Computed values

formula & symmetry & system & functional & result & experiment \\
\hline
Al$_{2}$GaN$_{3}$ & P3m1 & (0001) biaxial strain, ε = -0.5% & DFT (PBEsol) & computed smallest direct gap 2.923 eV & Al2GaN3 (alloy, P63mc): band gap = 4.87 eV (film, optical transmittance and reflectance) \\
Al$_{2}$PSb & R3m & (0001) biaxial strain, ε = +1% & MACE-MPA-0 (machine-learned potential) & lowest optical phonon at the zone centre (negative if imaginary) 74.58 cm⁻¹ & - \\
SnGe$_{3}$ & R3m & - & PBE+D3 & density of states within about 0.2 eV of the Fermi level 0.060 states/eV per atom & - \\
BaH2GeO4 & I-42d & on the lattice of SrH2GeO4 & HSE06@PBE & computed band gap 6.6 eV & - \\